DFT results

With GW (G0W0 from r2SCAN), we obtain for Hg2Cs2S3 [No. 12] a calculated band-gap energy of 1.70 eV.
Calculations on Sn3AgAu4Sr2 [No. 115] (+2% biaxial strain parallel to (001), zero out-of-plane strain) with DFT-HSE06 yield a calculated band-gap energy of 0.00 eV.
With TPSS, we obtain for Tl2PtF6 [No. 164] (+3% axial strain along [1-100] at fixed cross-section) a calculated band-gap energy of 2.44 eV.
Calculations on Cr3V3Ge2 [No. 155] ((0001) biaxial strain, ε = +1.6%) with revTPSS yield a calculated band-gap energy of 0.00 eV.
With DFT-HSE06, we obtain for Al3CuSc2 [No. 156] a calculated band-gap energy of 0.00 eV.
With HISS, we obtain for Ni3PtCa2 [No. 166] a calculated band-gap energy of 0.00 eV.
Calculations on W3S2Se2Te2 [No. 156] (at p = 1.5 GPa) with HSE06+D3 yield a calculated band-gap energy of 1.01 eV.
With DFT-r2SCAN, we obtain for Mo3Ru [No. 11] (at p = 6 GPa) a calculated band-gap energy of 0.00 eV. Experiment gives Mo3Ru (A15, Pm-3n) at ambient pressure a band gap of 0 eV (a metal, no gap).
Calculations on Mo2PbSrO8 [No. 82] (+1.6% axial strain along [001] at fixed cross-section) with GLLB-SC yield a calculated band-gap energy of 4.98 eV.
With SG4, we obtain for AgMgPS2O2 [C2] a calculated band-gap energy of 2.52 eV.
With PBEsol+DMFT, we obtain for ruthenium(III) iodide [No. 193] (shear strain of +4.5% between the [0001] and [1-100] directions) a calculated band-gap energy of 0.00 eV.
Calculations on K2TiN2 [P-3m1] (+2.4% biaxial strain in the (0001) plane, other dimensions held) with MS-PBEl yield a calculated band-gap energy of 0.00 eV.
With HSE03, we obtain for MoV2O6 [No. 162] (in the Ta2MoO6 lattice) (remark: doubtful) a calculated band-gap energy of 0.72 eV.
With DD-r2SCANH, we obtain for Na3ClI2 [Imm2] a calculated band-gap energy of 6.38 eV.
Calculations on carbon ditelluride [No. 64] with optB88-vdW yield a calculated band-gap energy of 0.54 eV.
With HISS, we obtain for NiGeF4 [No. 15] (at p = 3 GPa) a calculated band-gap energy of 5.35 eV.
With DFT-r2SCAN, we obtain for W2B3 [No. 63] a calculated band-gap energy of 0.00 eV.
Calculations on ordered In0.5Ga0.5BAs2 [No. 1] with PBE0 yield a calculated band-gap energy of 1.57 eV.
With DFT-PBEsol, we obtain for GaLaOSe2 [No. 129] a calculated band-gap energy of 0.69 eV.
With DFT-HSE06, we obtain for BiMgKF6 [No. 149] (at p = 3 GPa) a calculated band-gap energy of 5.73 eV.
With DFT (LDA), we obtain for MgZrCu [P4/nmm] a calculated band-gap energy of 0.00 eV.
Calculations on MoTaTi2S8 [No. 25] with DFT (LDA) yield a calculated band-gap energy of 0.00 eV.
Calculations on GaBa2Se4 [No. 14] with rev-vdW-DF2 yield a calculated band-gap energy of 1.01 eV. As measured, GaBa2Se4 (P21/c) has a band gap of 1.63 eV (UV/vis/NIR diffuse reflectance).
Calculations on ordered RbKZnSi0.5Ge0.5 [No. 8] with HSE12s yield a calculated band-gap energy of 0.72 eV.
Calculations on MnLi2SiSe4 [No. 121] ((001) biaxial strain, ε = +1.5%) with DFT-HSE06 yield a calculated band-gap energy of 3.06 eV.
With WC, we obtain for HgAgSbSe2 [No. 11] a calculated band-gap energy of 0.00 eV.
Calculations on niobium pentaiodide [No. 2] (at p = 2 GPa) with rev-vdW-DF2 yield a calculated band-gap energy of 0.42 eV. When NbI5 (phase not stated) at ambient pressure is measured, the band gap is 1.0 eV.
With DFT (LDA), we obtain for AlW6Ta [No. 166] a calculated band-gap energy of 0.00 eV.
With DFT-r2SCAN, we obtain for WPbBa2O6 [No. 12] a calculated band-gap energy of 2.24 eV.
With DFT-HSE06, we obtain for cesium selenite [No. 150] a calculated band-gap energy of 5.50 eV.
Calculations on C8H8P2Se2 [C2/c] (at 3 GPa) with HSE06+D3(BJ) (remark: doubtful: the k-mesh, or the interpolation on it, may be too coarse) yield a calculated band-gap energy of 0.00 eV.
Calculations on Ti2ZnSrN4 [No. 99] with DFT-PBEsol (remark: doubtful: the gap is so narrow that the bands may be crossed or inverted) yield a calculated band-gap energy of 0.10 eV.